In2AlAs3(100) (I-4m2), 10.5 Å slab
functional: r²SCAN+D3(BJ)
ionization energy: 5.20 eV

CeRuPO (P4/nmm), oxygen-site nitrogen, 25% N doping
functional: PBE
density of states within about 0.4 eV of the Fermi level: 1.024 states/eV per atom
spin polarisation near the Fermi level: 15.02 %
largest spin moment on one atom: 0.124 μB

pre-perovskite PTO
functional: PBE
lattice constant a: 12.69 Å
lattice constant c: 3.797 Å
lab value: a = 12.385, c = 3.82 Å (293 K, synchrotron powder diffraction)

HfMoSi2C4 (P3m1)
functional: PBEsol
density of states within about 0.4 eV of the Fermi level: 0.283 states/eV per atom

VMo3Te8 (Pm), Br substituting for Te (site 4 of 8), 1 in 16
functional: rVV10
density of states within about 0.4 eV of the Fermi level: 0.427 states/eV per atom

zinc sulphide (I-4m2), neutral vacancy on the zinc sublattice, biaxially strained by -1% in the (001) plane, supercell of 32 atoms, sulfur-rich
functional: SevenNet-0 (machine-learned potential)
formation energy: 1.56 eV

Ga3NAs2(11-20) (P3m1), 5.6 Å slab
functional: PBE
surface energy: 0.41 J/m2

GaAl4P5 (I-4m2), (100) surface, 7.8 Å film
functional: r2SCAN
remark: doubtful: it includes the strain energy of another functional's geometry
surface energy: 1.01 J/m2